| formula | space group | system | theory | remark | result | measured |
|---|---|---|---|---|---|---|
| Ga3BN2P2 | P3m1, trigonal | at the lattice parameters of Al3BN2P2 | r²SCAN | - | N(E) within ~0.2 eV of EF 0.044 states/eV per atom | - |
| Sc2CuAgO4 | C2/m | - | HSE | - | computed bandgap 3.64 eV | - |
| GeBi2Te4 | R3m, rhombohedral | R3m ordering, 30% unlike pairs | PET-MAD-S 1.6 (machine-learned potential) | doubtful: it includes the strain energy of another functional's geometry | energy relative to the R-3m ordering with 40% unlike pairs 7.548 meV atom⁻¹ | - |
| GaAlBSb3 | Cm, monoclinic | - | HSE | - | computed smallest direct gap 1.013 eV; orientationally averaged effective hole mass (harmonic average) 0.149 m0 | - |
| MgZnHg4Te6 | Cm | - | WC | - | computed bandgap 0.23 eV | - |
| AlPO4 | P6422 | - | r²SCAN | - | mean atomic volume 14.2 Å3/atom | AlPO4 (P3121): volume 12.89 Å³/atom (diffraction) |
| SmAg2Ge2 | I4/mmm, tetragonal | (001) plane strained biaxially by +1% | GGA-PBEsol | - | mean atomic volume 20.0 Å3/atom | - |
| Zr2IrRh3 | R-3m | - | vdW-DF-C09 | doubtful: it includes the strain energy of another functional's geometry | enthalpy of formation -0.64 eV/atom | - |
| SnWS2Se2 | P-3m1, trigonal | - | r²SCAN+rVV10 | - | N(E) within ~0.2 eV of EF 0.241 states/eV per atom | - |
| KCN (potassium cyanide) | R3m, rhombohedral | at 10 GPa | r²SCAN | - | conduction-band effective mass 0.72 m0 | - |
| Ta2Re2S5Te3 | P3m1, trigonal | - | rev-vdW-DF2 | - | computed bandgap 0.00 eV | - |
| V3Ni2 | C2/c, monoclinic | - | MACE-MPA-0 (machine-learned potential) | - | mean atomic volume 12.3 Å3/atom | - |
| NbMo3S7Se | P3m1 | - | rVV10 | - | mean atomic volume 19.2 Å3/atom | - |
| HfSn4Se10 | P-3m1 | -1% biaxial strain in the (0001) plane | r²SCAN+D3(BJ) | - | ε⊥ (normal to the (0001) plane) 0.728 % | - |
| MgZn2WN4 | I-42m, tetragonal | - | r²SCAN | doubtful | orientationally averaged effective hole mass (harmonic average) 0.877 m0 | - |
| NbCu2 | I4/mmm | on the lattice of MoCu2 | SG4 | - | elastic stiffness constant C13 182.1 GPa; elastic stiffness constant C33 278.9 GPa; elastic stiffness constant C44 130.0 GPa; νH 0.353; longitudinal acoustic velocity (polycrystalline average) 5.757 km s⁻¹; shear sound speed (polycrystalline) 2.740 km s⁻¹ | - |